Calculated properties

## Ruddlesden-Popper strontium orthotitanate, +1% biaxial strain in the (110) plane
PET-OMAD-S (machine-learned potential) results
remark: without LO-TO splitting
maximum zone-center phonon frequency (no LO-TO splitting): 535 cm-1
experiment: unstrained Sr2TiO4 (I4/mmm): highest zone-centre phonon = 578 cm⁻¹ (powder, Raman)

## beryllium oxide [F-43m], +3% biaxial strain in the (001) plane, other dimensions held
DD-r²SCANH results
calculated E_g (direct): 10.66 eV
experiment: unstrained BeO (P63mc): band gap = 10.6 eV

## Ag2ZnZrTe4 [I-4]
HSE results
formation energy per atom: -0.51 eV per atom

## MgPb2As2 [C2/m]
OFR2 results
density of electronic states g(E) within roughly 0.4 eV on either side of the Fermi level: 0.221 states/eV per atom

## Cs2BaSn2Te4 [C2/m]
MACE-MPA-0 (machine-learned potential) results
B_0: 13 GPa

## WS [I41md], on the lattice of NbS
PET-MAD-S 1.6 (machine-learned potential) results
lowest optical-branch frequency at the BZ center (negative for an imaginary mode): -76.53 cm-1

## BSi2P [I-42d], -1.2% uniaxial strain along [100]
PBEsol on HSE06 bands+SOC results
remark: doubtful
isotropically averaged electron mobility μ_e at 300 K: 992.2 cm² V⁻¹ s⁻¹
electron mobility parallel to the applied stress at 300 K: 665.7 cm² V⁻¹ s⁻¹
mean transverse electron mobility (⊥ to the loading axis, 300 K): 1156 cm² V⁻¹ s⁻¹
one-third of the trace of the hole mobility tensor at 300 K: 1084 cm² V⁻¹ s⁻¹
hole mobility parallel to the applied stress at 300 K: 1015 cm² V⁻¹ s⁻¹
300 K mobility of holes averaged over directions perpendicular to the stress: 1118 cm² V⁻¹ s⁻¹

## NaBaTeF [P4/nmm]
LDA results
electron effective mass m*: 0.27 m_e

## MnRh2Al3 [P4/mmm], +0.75% biaxial strain in the (001) plane
SevenNet-0 (machine-learned potential) results
average volume per atom: 13.6 Å³/atom

## Sr3Ca3GeO8 [C2/m], -3% biaxial strain in the (001) plane
r²SCAN results
lattice parameter a: 9.411 Å
b lattice parameter: 9.429 Å
unit-cell edge length c: 6.773 Å
mass density: 4.395 g/cc
average nearest-neighbour interatomic distance: 2.168 Å
shortest Ca–X distance (X in the first shell): 2.298 Å

## InGaS2 [R3m], -0.5% uniaxial strain along [0001]
HSE12 results
calculated E_g (direct): 2.281 eV

## Mg2STe [P3m1], -3% uniaxial strain along [0001]
sX-LDA results
calculated energy gap: 2.14 eV

## FrK3Cl4 [Cmmm]
r²SCAN+SOC results
electron effective mass m*: 0.43 m_e

## Na2LiTaO4 [Cm]
BLYP results
average volume per atom: 12.3 Å³/atom

## Hf2IClBr4 [Pm]
HSE06+D3(BJ) results
average volume per atom: 30.1 Å³/atom

## Ga4PSb3 [R3m]
r²SCAN results
formation energy per atom: -0.24 eV per atom

## PtPbAsO6 [P312]
BLYP results
remark: without LO-TO splitting
maximum zone-center phonon frequency (no LO-TO splitting): 601 cm-1

## Nb3Zn [Pm-3n]
WC results
average volume per atom: 16.7 Å³/atom

## In3AlAs4 [P3m1]
r²SCAN results
remark: doubtful
phonon thermal conductivity along the c-axis at 300 K: 14.94 W/(m·K)

## ScInS2 [P63/mmc], -3% biaxial strain in the (0001) plane
GGA-PBEsol results
lowest optical-branch frequency at the BZ center (negative for an imaginary mode): 36.84 cm-1

## PtCdAg2 [P4mm]
GGA-PBEsol results
calculated energy gap: 0.00 eV

## In5PSb4 [R3m], +3% biaxial strain in the (0001) plane
r²SCAN+SOC results
density of electronic states g(E) within roughly 0.2 eV on either side of the Fermi level: 0.036 states/eV per atom
strain energy per atom: 16.93 meV atom⁻¹
average in-plane stress (σ_xx + σ_yy)/2 (tensile > 0): 2.594 GPa

## Ba2CuZnSn2 [P-6m2]
GGA-PBEsol results
B_0: 42 GPa

## rutile GeO2 [P42/mnm]
rigid-ion Morse (force field) results
average volume per atom: 9.4 Å³/atom
experiment: volume = 9.21 Å³/atom (diffraction)